Simulation summary

Compound	Space group	System	Theory	Remark	Net magnetic moment [μB per atom]	expt.
V₅Te₄	I4/m	-	DFT-HSE06	doubtful	1.00	-
RuAgF₆	R3̄	+2.4% uniaxial strain parallel to [0001]	DFT-PBEsol	-	0.38	-
Y₂Mn₃CoGe₄	P4̄m2	-	DFT-r2SCAN	-	1.22	-
Ti₅MoFe₆	Immm	-	MVS	doubtful	0.41	-
H4MnSb3NS6	R3	-	DFT-PBEsol	-	0.33	-
NpCo2	R-3m	-	DFT-PBEsol	-	0.00	-
MgInMnCl₆	P312	-	vdW-DF2	-	0.48	-
VInSbF₆	P3	spin spiral, turn angle 120°	DFT-HSE06	-	0.00	-
barium vanadium sulfide	Pm3̄m	-	DFT (LDA)	doubtful	0.07	-
MoFeIr₂	Pmmm	lattice parameters set to CrFeIr₂ values	PBEsol+SOC	-	0.60	-
VSeS	Pm	↑↓↑↓ spin stacking of (001) planes	rev-vdW-DF2	-	0.11	-
Ca2CoOsO6	I4/m	-	DFT-PBEsol	-	0.40	Ca2CoOsO6 (P21/c): saturation moment per atom = 0.177 μB (powder, 5 K, SQUID hysteresis loop to 5 T)